First-principles data

According to r2SCAN, the neutral V_Ti defect in TiPd2Zn3 (P4mm) (24-atom supercell) has a mean outward shift of the defect site's first shell of neighbours of -0.081 Å and a largest shift of a host atom of 0.278 Å.

According to B3LYP, Zr2Sn2S7Se (Pm) has a calculated widest gap near the Fermi level of 1.121 eV and a calculated gap between filled and empty levels of 1.121 eV.

According to r2SCAN, the (110) surface plane of Fe3Pt2Ni (P4/mmm) (d_slab = 7.5 Å) has a density of states within about 0.2 eV of the Fermi level of 0.788 states/eV per atom, a spin polarisation near the Fermi level of -65.16 % and a largest spin moment on one atom of 3.420 μB.

According to HSE06, the (11-20) surface plane of La2Pt2SbP (P3m1) (d_slab = 8.8 Å) (remark: doubtful: this k-mesh is coarse for a metal) has an ionization potential of 3.94 eV.

According to HISS, the (010) surface plane of Ta4CN (C2/m) (d_slab = 7.7 Å) has a work function of 3.50 eV.

According to PBEsol+SOC, CoPd3 (I4/mmm) has a density of states within about 0.2 eV of the Fermi level of 1.138 states/eV per atom, a largest spin moment on one atom of 2.043 μB and a largest orbital moment on one atom, in size of 0.120 μB. In the lab, CoPd3 (alloy, Fm-3m) shows an ordered moment of 2 μB (for Co, neutron diffuse scattering).

According to OFR2, the (110) surface plane of TiRhCoZn (F-43m) (d_slab = 4.2 Å) (remark: doubtful: it includes the strain energy of another functional's geometry) has a surface energy of 2.16 J/m².

At the PBEsol level, the Mg_Fe defect in Sr2FeO3F (I4mm) (1-in-4 replacement) (remark: doubtful) shows a calculated widest gap near the Fermi level of 0.408 eV.

According to r2SCAN, the (100) surface plane of SrCaTi2O6 (I-42m) (d_slab = 8.1 Å) has an electron affinity of 3.56 eV.

According to SOGGA, the neutral H_i defect in MgZr2Ti (P4/mmm) (pure-element reservoirs, 36-atom supercell) (remark: doubtful: it includes the strain energy of another functional's geometry) has a defect formation energy of -0.92 eV.

According to SevenNet-l3i5 (machine-learned potential), Cr8Ru5 (R-3m) has a volume of 13.0 Å³ per atom.

According to HSE06, MgTa2Se3S (Pmn21) has a calculated band gap of 0.72 eV.

At the HSE06 level, the Pb_Mg defect in SrMg2InGe (I4mm) (1-in-10 replacement) shows a substitution energy of 0.95 eV.

At the revTPSS level, the (110) surface plane of RbK2H2F (I4/mmm) (d_slab = 11.2 Å) (remark: doubtful: it includes the strain energy of another functional's geometry) shows a surface energy of 0.13 J/m².

At the r2SCAN level, the Sn_Ga defect (4-fold site) in Ba6Ga5N (R-3c) (1-in-10 replacement) shows a substitution energy of -0.32 eV.

At the HSE06 level, the neutral V_Ag defect (site 3 of 3) in Ba6Ag5Ga (C2/m) (24-atom supercell) shows a density of states within about 0.4 eV of the Fermi level of 0.711 states/eV per atom.

According to r2SCAN, BaCaZn (P4/mmm) has a lattice constant a of 3.928 Å, a lattice constant c of 14.26 Å, a density of 3.663 g/cm³, a mean distance to the nearest neighbour of 3.340 Å and a shortest distance between two atoms of 3.270 Å.

According to r2SCAN, the neutral V_Ag defect (site 1 of 2) in BaAg2GeSeTe3 (P1) (pure-element reservoirs, 32-atom supercell) (remark: doubtful: it includes the strain energy of another functional's geometry) has a defect formation energy of 0.17 eV.

At the PBEsol level, a neutral La-on-In antisite in LaRhIn (P31m) (27-atom cell) shows a density of states within about 0.4 eV of the Fermi level of 0.723 states/eV per atom.

According to r²SCAN+rVV10, the (11-20) surface plane of Ni2CuIn2 (P3m1) (d_slab = 8.4 Å) has a surface energy of 1.37 J/m².

At the GW (G0W0 from r²SCAN) level, a neutral Ge interstitial in HfTi2GeO8 (Pm) (24-atom cell) shows a calculated widest gap near the Fermi level of 3.912 eV and a calculated gap between filled and empty levels of 3.912 eV.

At the r2SCAN level, YCuW2O8 (P2/c) shows a lattice constant a of 4.983 Å, a lattice constant b of 5.893 Å and a lattice constant c of 10.89 Å.

According to HSE06, the neutral S_Pd defect in LaPd3S4 (Pm-3n) (pure-element reservoirs, 32-atom supercell) (remark: doubtful: it includes the strain energy of another functional's geometry) has a defect formation energy of 2.46 eV.

According to r2SCAN, the S_Te defect (site 1 of 3) in Sc4SiTe3 (P2/c) (1-in-12 replacement) has a substitution energy of -1.25 eV.

At the r2SCAN level, the (11-20) surface plane of TaAlN2 (P3m1) (d_slab = 7.8 Å) shows a work function of 3.39 eV.

At the vdW-DF-C09 level, the neutral Cd_Pb defect in PbCdSnS3 (P3m1) (24-atom supercell) shows a calculated widest gap near the Fermi level of 0.208 eV and a calculated gap between filled and empty levels of 0.208 eV.

According to HSE06, the (11-20) surface plane of Pt2NiGe4 (R-3m) (d_slab = 5.9 Å) (remark: doubtful: it includes the strain energy of another functional's geometry) has a surface energy of 1.01 J/m².

At the r2SCAN level, the neutral V_F defect in KOsF6 (R-3) (24-atom supercell) shows a mean outward shift of the defect site's first shell of neighbours of 0.132 Å and a largest shift of a host atom of 0.472 Å.

At the HSE06 level, the (10-10) surface plane of Hf3Co2Au3 (P-62m) (d_slab = 18.0 Å) shows a calculated band gap of 0.00 eV.

At the HSE06 level, the (11-20) surface plane of Ge4S2SeTe (R3m) (d_slab = 7.8 Å) shows an electron affinity of 3.74 eV.

According to AM05, the Zn_Sb defect in Rb3SbF6 (R3) (1-in-4 replacement) (remark: doubtful: it includes the strain energy of another functional's geometry) has a substitution energy of 0.95 eV.

At the PBEsol level, the (10-10) surface plane of Sc3Pt2Ga3 (P-62m) (d_slab = 12.2 Å) shows a density of states within about 0.2 eV of the Fermi level of 0.552 states/eV per atom.